Computed values

hexagonal CsGdTe₂ (P6₃/mmc, #194) / MACE-MPA-0 (machine-learned potential) / mean atomic volume: 41.2 Å^3/atom
Au3Cu (Pmmn), +0.8% biaxial strain in the (001) plane / EAM (force field) / mean atomic volume: 15.3 Å^3/atom [measured: unstrained Au3Cu (Pm-3m): volume 15.76 Å³/atom (diffraction)]
Sr2CoO3Cl (P4/nmm), spins ferromagnetic / r²SCAN (remark: doubtful: the run may have ended in a false, metastable or unconverged electronic or spin state) / mean atomic volume: 15.5 Å^3/atom [measured: Sr2CoO3Cl (P4/nmm): volume 15.57 Å³/atom (diffraction)]
hcp Cd (P63/mmc) / PET-OMAD-S (machine-learned potential) / mean atomic volume: 21.0 Å^3/atom [measured: volume 21.59 Å³/atom (diffraction)]
LaLuO3 (P3m1), -1.6% biaxial strain in the (11-20) plane / r²SCAN / mean atomic volume: 14.4 Å^3/atom
Pb3Mg2Sn3S8 (Cm) / PET-OMAD-S (machine-learned potential) / mean atomic volume: 22.8 Å^3/atom
NaSrSb (P63/mmc), +0.5% uniaxial strain along [1-100] / AM05 / mean atomic volume: 31.3 Å^3/atom
orthorhombic MoPO₄ (Cmcm, #63), 15 GPa / MACE-MPA-0 (machine-learned potential) (remark: not the ground state) / mean atomic volume: 11.1 Å^3/atom
monoclinic ordered Cd₀.₈Zn₀.₂S₀.₂Te₀.₈ (Cm, #8) / r²SCAN / mean atomic volume: 31.6 Å^3/atom
rhombohedral ordered Ga₀.₈Al₀.₂P (R3m, #160), +2.4% biaxial strain parallel to (0001) / PET-OMAD-S+D3(BJ) (machine-learned potential) / mean atomic volume: 20.3 Å^3/atom
TiPtSi2 (Pmmm) / GGA-PBEsol / mean atomic volume: 13.9 Å^3/atom
monoclinic HfSn₂S₆ (C2/m, #12) / r2SCAN+D3(BJ) / mean atomic volume: 22.9 Å^3/atom
tetragonal CrFe₅Tl₂ (I4/mmm, #139) / GGA-PBEsol / mean atomic volume: 13.8 Å^3/atom
C6H8Cl4Hg2N2 (P-1) / rVV10 / mean atomic volume: 13.8 Å^3/atom [measured: volume 13.95 Å³/atom (100 K, diffraction)]
AuCu3-type PuAl₃ / r²SCAN (remark: not the ground state) / mean atomic volume: 19.4 Å^3/atom
BaMoWO6 (P-31m) / r²SCAN / mean atomic volume: 15.5 Å^3/atom
monoclinic Ca₂Sn₃O₈ (C2/m, #12) / r²SCAN / mean atomic volume: 14.0 Å^3/atom
monoclinic Ca₂USb₂O₁₀ (C2/m, #12) / r²SCAN / mean atomic volume: 14.0 Å^3/atom
rhombohedral MoAlO₂ (R3̄m, #166), 12 GPa / mBEEF / mean atomic volume: 10.4 Å^3/atom
hexagonal titanium monosulphide (P6̄m2, #187), 16 GPa / LAK / mean atomic volume: 13.9 Å^3/atom [measured: TiS (R-3m) at ambient pressure: volume 14.86 Å³/atom (diffraction)]
rock-salt ZrN (Fm-3m) / optB86b-vdW / mean atomic volume: 12.0 Å^3/atom [measured: volume 11.99 Å³/atom (diffraction)]
triclinic C₁₂H₁₂Br₄CuN₂ (P1̄, #2) / r2SCAN+D3(BJ) / mean atomic volume: 12.1 Å^3/atom [measured: volume 12.62 Å³/atom (120 K, diffraction)]
rhombohedral LiBaSr₃B₃N₆ (R3̄m, #166) / AM05 / mean atomic volume: 15.1 Å^3/atom
tetragonal Ti₅MoCo₄ (P4/mmm, #123), +0.75% biaxial strain parallel to (001) / GGA-PBEsol / mean atomic volume: 13.3 Å^3/atom